Simulation summary

RPBE run on indium hydroxide (R3c), compare: structure finished: V_0 (RPBE) = 10.48 Å^3/atom, E_form (GGA-RPBE) = -1.076 eV/atom [measured: In(OH)3 (Im-3): formation enthalpy = -895.4 kJ/mol (298 K)]
RPBE run on Na3La3Mo20S46 (P1), compare: mixture finished: V_0 (RPBE) = 26.08 Å^3/atom, E_form (GGA-RPBE) = -0.955 eV/atom
RPBE run on lithium ferrite (F-43m), compare: structure finished: V_0 (RPBE) = 11.03 Å^3/atom, E_form (GGA-RPBE) = -1.198 eV/atom, largest atomic magnetic moment calculated with the RPBE functional = 3.70 μ_B [measured: LiFe5O8 (P4332): volume = 10.28 Å³/atom (diffraction)]
RPBE run on LaRuSi (P4/nmm), compare: unasked finished: V_0 (RPBE) = 22.22 Å^3/atom, E_form (GGA-RPBE) = -0.776 eV/atom [measured: volume = 20.92 Å³/atom (diffraction)]
RPBE run on Ba2NiTaO6 (R-3m), compare: mixture finished: V_0 (RPBE) = 14.77 Å^3/atom, E_form (GGA-RPBE) = -2.269 eV/atom, largest atomic magnetic moment calculated with the RPBE functional = 1.62 μ_B
RPBE run on Li2BaCl4 (I-42m), compare: mixture finished: V_0 (RPBE) = 29.00 Å^3/atom, E_form (GGA-RPBE) = -1.988 eV/atom
RPBE run on MgCN2 (R-3m), compare: mixture finished: V_0 (RPBE) = 11.63 Å^3/atom, E_form (GGA-RPBE) = -0.493 eV/atom [measured: formation enthalpy = -60.3 kcal/mol (298 K)]
RPBE run on sodium chromate (Fd-3m), compare: structure finished: V_0 (RPBE) = 13.75 Å^3/atom, E_form (GGA-RPBE) = -1.819 eV/atom [measured: Na2CrO4 (Cmcm): volume = 13.84 Å³/atom (diffraction), formation enthalpy = -1342 kJ/mol (298 K, Barin's thermochemical tables)]
RPBE run on Cu2ZnO4 (Fd-3m), compare: mixture finished: V_0 (RPBE) = 10.94 Å^3/atom, E_form (GGA-RPBE) = -0.534 eV/atom, largest atomic magnetic moment calculated with the RPBE functional = 0.91 μ_B
RPBE run on YPdAs (P-62m), compare: mixture finished: V_0 (RPBE) = 20.05 Å^3/atom, E_form (GGA-RPBE) = -1.140 eV/atom
RPBE run on TlBCl4 (P-1), compare: structure finished: V_0 (RPBE) = 43.20 Å^3/atom, E_form (GGA-RPBE) = -1.031 eV/atom
RPBE run on potassium cyanide (R3m), compare: mixture finished: V_0 (RPBE) = 23.28 Å^3/atom, E_form (GGA-RPBE) = -0.227 eV/atom [measured: KCN (Fm-3m): formation enthalpy = -113 kJ/mol, or -0.3904 eV/atom (298 K)]